OFR2 predicts that Ru2Co5Ni3 (P3m1) (remark: doubtful: it includes the strain energy of another functional's geometry) has a formation energy from the elements of 0.11 eV/atom.

HSE06 predicts that SrCuCrS3 (P2_1/m) has a formation energy from the elements of -1.29 eV/atom.

PET-MAD-S 1.6 (machine-learned potential) gives Ba2Au6ZnGa (R-3m) a formation energy from the elements of -0.58 eV/atom.

PBEsol gives MnAu2Ga (Fm-3m) a formation energy from the elements of -0.08 eV/atom.

PBEsol gives Pt2Co3Ru3Al8 (I4/mmm) a formation energy from the elements of -0.75 eV/atom.

r²SCAN gives Rb2YScS4 (P-3m1) a formation energy from the elements of -2.10 eV/atom.

PET-OMat-S (machine-learned potential) gives RhPt2Zn (I4/mmm) a formation energy from the elements of -0.25 eV/atom.

PBEsol predicts that La4InGa2 (R-3m) has a formation energy from the elements of -0.42 eV/atom.

r2SCAN+D3(BJ) predicts that an ultrathin sheet of Ta5Se2 (I4/mmm) (1 layer) has a formation energy from the elements of -0.38 eV/atom.

rev-vdW-DF2 predicts that Ba2Bi3SbO8 (Cm) has a formation energy from the elements of -1.90 eV/atom.

PBEsol gives Mo2GaC (R3m) a formation energy from the elements of -0.19 eV/atom.

MS1 gives Ag2CdGeSeTe3 (Ama2) (remark: doubtful: it includes the strain energy of another functional's geometry) a formation energy from the elements of -0.19 eV/atom.

LDA gives Sr2GeNAs (P2_1/m) (remark: doubtful: it includes the strain energy of another functional's geometry) a formation energy from the elements of -1.01 eV/atom.

LDA predicts that Sb4Te3SeBr4 (P3m1) has a formation energy from the elements of -0.53 eV/atom.

r2SCAN+SOC predicts that BaCu4P2 (C2/m) has a formation energy from the elements of -0.49 eV/atom.

PBEsol predicts that BaRa2Al3Si3H3 (R3) has a formation energy from the elements of -0.42 eV/atom.

PBEsol gives ordered Ga0.5Al0.5P0.5Sb0.5 (Cm) a formation energy from the elements of -0.24 eV/atom.

HSE06 predicts that ordered In0.25Al0.75Sb0.25As0.75 (P1) has a formation energy from the elements of -0.46 eV/atom.

vdW-DF-cx predicts that Hf4Ti4Ni3Pd (Pm) (remark: doubtful: it includes the strain energy of another functional's geometry) has a formation energy from the elements of -0.34 eV/atom.

SevenNet-0 (machine-learned potential) gives Ba2MgF6 (I4/mmm) a formation energy from the elements of -3.73 eV/atom.

r2SCAN+SOC predicts that AgAuCu4Ga2Te8 (Imm2) (remark: doubtful: it includes the strain energy of another functional's geometry) has a formation energy from the elements of -0.19 eV/atom.

r2SCAN+rVV10 gives Ta2MoFe (Fm-3m) (remark: doubtful: it includes the strain energy of another functional's geometry) a formation energy from the elements of -0.08 eV/atom.

PET-OMAD-S (machine-learned potential) predicts that HfSi4Ge2C7 (Cm) has a formation energy from the elements of 0.01 eV/atom.

r2SCAN+D3(BJ) predicts that Y2CBrCl (P1) has a formation energy from the elements of -1.81 eV/atom.

PBEsol predicts that Hf3Mn2Fe (P4/mmm) has a formation energy from the elements of -0.21 eV/atom.

MS1 predicts that TaVFe2P2 (Pmn2_1) (remark: doubtful: it includes the strain energy of another functional's geometry) has a formation energy from the elements of -0.72 eV/atom.

PBEsol gives Au4GeSb3 (Pm-3m) a formation energy from the elements of -0.01 eV/atom.

PBEsol predicts that LaRhPF (P4/nmm) has a formation energy from the elements of -2.21 eV/atom.

PBEsol gives TaPd3 (P21/m) a formation energy from the elements of -0.52 eV/atom. In the lab, TaPd3 (I4/mmm) shows a formation enthalpy of -144.4 kJ/mol (direct synthesis calorimetry at 1473 K).

HSE06 gives WTaAs3 (C2/m) (remark: doubtful: it includes the strain energy of another functional's geometry) a formation energy from the elements of -0.28 eV/atom.

HSE06 predicts that Sr3In2As4 (C2/m) has a formation energy from the elements of -0.94 eV/atom.

PET-OMat-S (machine-learned potential) gives Rb3K2CuP2 (R-3m) a formation energy from the elements of -0.25 eV/atom.